First-principles data

rocksalt ClLi was studied in r2SCAN, where its isotropic modulus of rigidity equals 23.9 GPa, its isotropic Young's modulus equals 58.3 GPa, its aggregate Poisson's ratio equals 0.221, its C11 equals 60.8 GPa, its C12 equals 21.9 GPa and its C13 equals 21.9 GPa. Experimentally, ClLi (Fm-3m) has a shear modulus of 19.23 GPa (NaCl structure, polycrystal, 298 K, Voigt-Reuss-Hill average of single-crystal constants, from single-crystal elastic constants), a Young's modulus of 47.97 GPa (NaCl structure, polycrystal, 298 K, Voigt-Reuss-Hill average of single-crystal constants, from single-crystal elastic constants), a Poisson's ratio of 0.245 (298 K), a C11 of 49.4 GPa (single crystal, 300 K) and a C12 of 23.1 GPa (single crystal, 295 K).